First-principles data

compound; space group; experiment; method; magnetic moment [μB/atom]
D019 Fe3Sn; P63/mmc; net moment 1.7 μB/atom (at 2 K, by SQUID magnetometry, on a single crystal); r2SCAN meta-GGA; 2.00
Bi₂SnS₅; P2₁/m; -; r²SCAN+rVV10; 0.00
Ag₃Ga₂P₃; P4̄m2; -; r²SCAN+rVV10; 0.00
SrMgZr₂N₄; R3̄m; -; r2SCAN meta-GGA; 0.00
CaPb(BO₃)₂; R3̄; -; r2SCAN meta-GGA; 0.00
NbVO₅; Pnma; -; r²SCAN+rVV10; 0.00
antifluorite Be₂C; -; -; r²SCAN+rVV10; 0.00
Ca3AlSb3; Pnma; -; r²SCAN+rVV10; 0.00
YScMnNiIr; Pbcm; -; r2SCAN meta-GGA; 0.00
Al(NO3)2F; P21/c; -; r²SCAN+rVV10; 0.00
TcTe₂O₆; P4bm; -; r2SCAN meta-GGA; 0.00
SrY₂Se₄; C2/m; -; r2SCAN meta-GGA; 0.00